First-principles data

TiPdGe [P6̄2m, hexagonal], biaxially strained by +2.4% in the (0001) plane by r2SCAN-L → volume per atom 16.0 Å³ per atom [measured: unstrained TiPdGe (P-62m): volume = 15.52 Å³/atom (293 K, diffraction)]
RuCuAl₄ [P4/mcc, tetragonal] by r2SCAN (remark: doubtful) → volume per atom 16.5 Å³ per atom
BaCu₂O₄ [I4₁/a, tetragonal] by r2SCAN → volume per atom 13.3 Å³ per atom
BaRuAs [P4/nmm, tetragonal], biaxially strained by -2% in the (001) plane by PET-OMat-S (machine-learned potential) → volume per atom 28.9 Å³ per atom
ordered SrSi₀.₅Ge₀.₅N₂ [I4̄, tetragonal] by TM → volume per atom 13.6 Å³ per atom
Ba₂LaNbO₆ [R3̄, rhombohedral], biaxially strained by -0.8% in the (0001) plane by r2SCAN → volume per atom 16.1 Å³ per atom [measured: unstrained Ba2LaNbO6 (C2/m): volume = 16.10 Å³/atom (diffraction)]
B2 PdAl by PET-OMAD-S (machine-learned potential) → volume per atom 14.1 Å³ per atom
MgCu₄Sn [F4̄3m, cubic], biaxially strained by -2% in the (001) plane by r2SCAN → volume per atom 13.9 Å³ per atom